Calculations on Tl4V2O7 (P-3m1) with DFT (PBE) yield a cell length a of 6.076 angstrom, a lattice parameter c of 7.914 angstrom, a volumetric mass density of 6.770 g/cm^3, an average nearest-neighbor distance ⟨dNN⟩ of 2.019 angstrom, a shortest V–neighbor distance in the first coordination shell of 1.704 angstrom and a distance from V to its farthest first-shell neighbor of 1.814 angstrom. When it is measured, a = 5.939, c = 7.732 Å (293 K, diffraction). When Tl4V2O7 (phase not stated) is measured, the density is 8.21 g/cm³ (292 K). With DFT (PBEsol), we obtain for tetragonal Pt2ZnAg (P4/mmm) ((001) in-plane biaxial strain of -3%) a cell length a of 3.836 angstrom, a lattice parameter c of 3.986 angstrom, a volumetric mass density of 15.95 g/cm^3, an average nearest-neighbor distance ⟨dNN⟩ of 2.712 angstrom, a shortest Ag–neighbor distance in the first coordination shell of 2.712 angstrom and a distance from Ag to its farthest first-shell neighbor of 2.766 angstrom. With DFT (PBEsol), we obtain for trigonal Hf3Mo2CrN6 (P3m1) (uniaxial strain ε = +2% along [11-20]) (remark: not the ground state) a cell length a of 2.966 angstrom, a lattice parameter c of 16.62 angstrom, a volumetric mass density of 11.20 g/cm^3, an average nearest-neighbor distance ⟨dNN⟩ of 2.181 angstrom, a shortest Hf–neighbor distance in the first coordination shell of 2.208 angstrom and a distance from Hf to its farthest first-shell neighbor of 2.276 angstrom. With DFT (PBEsol), we obtain for In4Ga3As7 (R3m) (-2% biaxial strain in the (0001) plane) a cell length a of 4.093 angstrom, a lattice parameter c of 72.65 angstrom, a volumetric mass density of 5.637 g/cm^3, an average nearest-neighbor distance ⟨dNN⟩ of 2.507 angstrom, a shortest As–neighbor distance in the first coordination shell of 2.443 angstrom and a distance from As to its farthest first-shell neighbor of 2.630 angstrom. Calculations on RuCuAl (F-43m) (-1.5% biaxial strain in the (111) plane) with DFT (PBE) yield a cell length a of 5.667 angstrom, a volumetric mass density of 7.001 g/cm^3, an average nearest-neighbor distance ⟨dNN⟩ of 2.448 angstrom, a shortest Ru–neighbor distance in the first coordination shell of 2.449 angstrom, a distance from Ru to its farthest first-shell neighbor of 2.469 angstrom and an out-of-plane strain normal to (111) of 2.414 %. With DFT (PBE), we obtain for orthorhombic TaW2 (Fmmm) a cell length a of 3.215 angstrom, a cell parameter along the b axis of 4.581 angstrom, a lattice parameter c of 13.63 angstrom, a volumetric mass density of 18.15 g/cm^3, an average nearest-neighbor distance ⟨dNN⟩ of 2.753 angstrom and a shortest Ta–neighbor distance in the first coordination shell of 2.798 angstrom. Calculations on tetragonal Rh2Au2CSe (P4mm) with rev-vdW-DF2 yield a cell length a of 3.646 angstrom, a lattice parameter c of 7.471 angstrom, a volumetric mass density of 11.55 g/cm^3 and an average nearest-neighbor distance ⟨dNN⟩ of 2.245 angstrom. Calculations on trigonal ScGaAl2N4 (P3m1) with DFT (PBE) yield a cell length a of 3.243 angstrom, a lattice parameter c of 10.45 angstrom, a volumetric mass density of 3.922 g/cm^3 and an average nearest-neighbor distance ⟨dNN⟩ of 1.943 angstrom.